DFT results

In3 Ni2 (space group P3̄m1, #164), -0.75% [112̄0] uniaxial strain | r2SCAN | lattice parameter a: 4.380 Å | length of lattice vector c: 5.323 Å | crystal density: 8.718 g cm⁻³ | mean nearest-neighbour distance: 2.632 Å | shortest Ni–X distance (X in the first shell): 2.629 Å | distance from nickel to the furthest atom in its first coordination sphere: 2.962 Å; vs measured: unstrained In3 Ni2 (P-3m1): a = 4.387, c = 5.295 Å (diffraction)